Simulation summary

WC gives platinum (Pt) (under 20 GPa pressure) a volume of 14.3 Å³/atom. In the lab, Pt (Fm-3m) at ambient pressure shows a volume of 15.09 Å³/atom (diffraction).
DFT (r2SCAN) predicts that epsilon-hafnium(II) hydride [I4/mmm, No. 139] has a volume of 8.6 Å³/atom. When it is measured, the volume is 8.79 Å³/atom (diffraction).
DFT (r2SCAN) gives AlCu₂Li [Fm3̄m, No. 225] a volume of 12.4 Å³/atom.
optB86b-vdW gives NbTi₂CN₂ [I4/mmm, No. 139] a volume of 10.1 Å³/atom.
PET-OMat-S (machine-learned potential) gives Si₂GeSn [P4̄m2, No. 115] ((001)-plane biaxial strain: -1.5%) a volume of 24.4 Å³/atom.
PET-OMAD-S (machine-learned potential) gives hcp Hf [P63/mmc] a volume of 21.7 Å³/atom. Measurements on it find a volume of 22.38 Å³/atom (diffraction).
DFT (PBE) predicts that Cu₂Sc [I4/mmm, No. 139] has a volume of 15.3 Å³/atom.
DFT (PBEsol) gives anti-CdI2-type ditantalum carbide (under 9 GPa pressure) a volume of 13.2 Å³/atom. When Ta2C (P-3m1) at ambient pressure is measured, the volume is 13.77 Å³/atom (293 K, diffraction).